{"compound": "orthorhombic HfMo5 intermetallic", "space_group": "Cmmm", "method": "HSE06", "remark": "without LO-TO splitting", "top zone-centre optical mode [cm^-1]": 281}
{"compound": "orthorhombic NdNiAl2 intermetallic", "space_group": "Cmcm", "system": "+2% uniaxial strain along [001]", "method": "BEEF-vdW", "magnetization M [μ_B/atom]": 0.93}
{"compound": "tetragonal TiRh4Zn2Ge (titanium rhodium zinc germanide)", "space_group": "P4/mmm", "system": "+2% biaxial strain in the (001) plane, other dimensions held", "method": "PET-MAD-S 1.6 (machine-learned potential)", "ΔE vs. the undeformed cell [meV atom⁻¹]": 13.02, "⟨σ_∥⟩ (tension positive) [GPa]": 7.367}
{"compound": "In4C3", "space_group": "R-3m", "method": "HSE12", "computed VBM–CBM gap [eV]": 0.00}
{"compound": "monoclinic C4H4I2CdN2", "space_group": "C2/c", "method": "DD-r2SCANH+SOC", "computed smallest direct gap [eV]": 3.841}
{"compound": "Ba2HfMoO6", "space_group": "Fm-3m", "method": "rMS-RPBEl", "remark": "doubtful: a missing or small moment may come from starting with too little spin, or none", "E_form [eV/atom]": -2.68}
{"compound": "wurtz-stannite CdCu2SiS4", "system": "+0.75% biaxial strain in the (010) plane", "experiment": "unstrained CdCu2SiS4 (Pmn21): volume 19.24 Å³/atom (diffraction)", "method": "PBEsol", "volume [A^3/atom]": 18.9}
{"compound": "TaIr2Co", "space_group": "Amm2", "system": "on the lattice of MoIr2Co", "method": "r2SCAN", "average nearest-neighbour interatomic distance [Å]": 2.634, "mean Ta-site bond distance (CN = 12) [Å]": 2.695}
{"compound": "hexagonal Pt5Cu intermetallic", "space_group": "P-6m2", "method": "r2SCAN", "E_form [eV/atom]": -0.02}
{"compound": "monoclinic ZrTaCoNi3 intermetallic", "space_group": "Cm", "system": "Cm order with 33% unlike pairs", "method": "r2SCAN", "volumetric mass density [g/cm^3]": 10.68, "average nearest-neighbour interatomic distance [Å]": 2.490, "length of lattice vector a [Å]": 8.345, "b lattice parameter [Å]": 4.823, "cell length c [Å]": 8.324, "interaxial angle β in the conventional cell [°]": 109.7}
{"compound": "tetragonal LaCuCoP2 (lanthanum copper cobalt phosphide)", "space_group": "I-4m2", "method": "WC", "computed VBM–CBM gap [eV]": 0.00}
{"compound": "K3SbBr6", "space_group": "Fm-3m", "method": "revTPSS", "volume [A^3/atom]": 41.4}
{"compound": "Ti3Ru", "space_group": "Fm-3m", "system": "at 7.5 GPa", "method": "BEEF-vdW", "magnetization M [μ_B/atom]": 0.43}
{"compound": "trigonal HgSiSe", "space_group": "P3m1", "system": "at 1 GPa", "method": "rMS-RPBEl", "volume [A^3/atom]": 22.3}
{"compound": "tetragonal Ti2Cu3 intermetallic", "space_group": "I4/mmm", "system": "-1% biaxial strain in the (001) plane", "method": "PBEsol", "N(E) within ~0.2 eV of E_F [states/eV per atom]": 0.905, "spin polarisation near the Fermi level [%]": -2.98, "maximum site-projected spin moment [μ_B]": 0.267, "ΔE vs. the undeformed cell [meV atom⁻¹]": 0.936, "⟨σ_∥⟩ (tension positive) [GPa]": -1.300}
{"compound": "Hf2MnNi3", "space_group": "R-3m", "method": "PET-OMat-S (machine-learned potential)", "polycrystalline shear modulus in the Voigt-Reuss-Hill approximation [GPa]": 63.59, "VRH Young's modulus [GPa]": 166.5, "elastic stiffness coefficient c11 [GPa]": 235.0, "elastic stiffness coefficient c12 [GPa]": 82.39, "elastic stiffness coefficient c13 [GPa]": 104.8, "elastic stiffness coefficient c33 [GPa]": 260.7}
{"compound": "tetragonal Ta3MoC4 (tantalum molybdenum carbide)", "space_group": "I4/mmm", "method": "r2SCAN", "volumetric mass density [g/cm^3]": 13.04, "average nearest-neighbour interatomic distance [Å]": 2.208, "length of lattice vector a [Å]": 4.443, "cell length c [Å]": 8.864, "mean Ta-site bond distance (CN = 6) [Å]": 2.217}
{"compound": "hexagonal Hf6SnBi2 intermetallic", "space_group": "P-62m", "system": "P-62m order with 42% unlike pairs", "method": "r2SCAN", "computed VBM–CBM gap [eV]": 0.00}
{"compound": "rhombohedral MgCdHg2Se4 (magnesium cadmium mercury selenide)", "space_group": "R3m", "method": "r2SCAN", "remark": "doubtful: the gap is so narrow that the bands may be inverted", "directional harmonic mean hole mass ⟨1/m_h*⟩⁻¹ [m_e]": 0.086}
{"compound": "MnNi2", "space_group": "P21/m", "system": "+3% uniaxial strain along [100]", "method": "MEAM (force field)", "volume [A^3/atom]": 11.6}
{"compound": "CaFeSi2", "space_group": "Cmcm", "system": "at 2.5 GPa", "method": "PBEsol+DMFT", "maximum dynamically screened moment of a d shell in the paramagnetic state [μ_B]": 0.492, "maximum short-time (τ = 0) d-shell moment [μ_B]": 1.700, "quasi-particle mass in units of the bare band mass": 1.477}
{"compound": "rhombohedral ZrTeHI", "space_group": "R3m", "method": "rVV10", "E_form [eV/atom]": -0.93}
{"compound": "tetragonal CoAg5 intermetallic", "space_group": "P4/mmm", "method": "EAM (force field)", "elastic stiffness coefficient c44 [GPa]": 52.63, "ν_VRH": 0.351, "polycrystalline longitudinal elastic wave velocity v_l [km s⁻¹]": 3.978, "speed of sound (shear waves, polycrystal) [km s⁻¹]": 1.906, "θ_D from elastic constants [K]": 252.5}
{"compound": "trigonal RbKPb2P2 (rubidium potassium lead phosphide)", "space_group": "P3m1", "method": "r2SCAN+SOC", "E_form [eV/atom]": -0.38}
{"compound": "monoclinic VTeS", "space_group": "P2/m", "system": "spins ferromagnetic", "method": "HSE06+D3(BJ)", "computed VBM–CBM gap [eV]": 0.00}
{"compound": "tetragonal MnNaAsO4", "space_group": "I-4", "system": "spins parallel", "experiment": "MnNaAsO4 (Pnma): volume 12.76 Å³/atom (diffraction)", "method": "MS-PBEl", "volume [A^3/atom]": 16.3}
{"compound": "Ga2NAs", "space_group": "R3m", "system": "+1.6% biaxial strain in the (0001) plane", "method": "LDA", "N(E) within ~0.2 eV of E_F [states/eV per atom]": 0.126, "ΔE vs. the undeformed cell [meV atom⁻¹]": 5.222, "⟨σ_∥⟩ (tension positive) [GPa]": 3.046}
{"compound": "trigonal CoAu2SnIn intermetallic", "space_group": "P3m1", "system": "spins ferromagnetic", "method": "PBEsol", "magnetization M [μ_B/atom]": 0.18}
{"compound": "orthorhombic BaCuO2 (barium cuprate)", "space_group": "Cmmm", "system": "+1.6% uniaxial strain along [010]", "method": "BEEF-vdW", "ΔE vs. the undeformed cell [meV atom⁻¹]": 2.353, "σ_uniaxial (tensile > 0) [GPa]": 3.029}
{"compound": "hexagonal PbZnGe4N2", "space_group": "P-6m2", "method": "optB88-vdW", "E_form [eV/atom]": 0.30}
{"compound": "orthorhombic Mg4SeSTe2", "space_group": "Ama2", "method": "HSE06", "volumetric mass density [g/cm^3]": 3.350, "average nearest-neighbour interatomic distance [Å]": 2.574, "length of lattice vector a [Å]": 8.655, "b lattice parameter [Å]": 8.684, "cell length c [Å]": 12.22}
{"compound": "monoclinic C28H16N2", "space_group": "C2/c", "system": "at 6 GPa", "experiment": "C28H16N2 (C2/c) at ambient pressure: volume 10.38 Å³/atom (190 K, diffraction)", "method": "r2SCAN+D4", "volume [A^3/atom]": 8.0}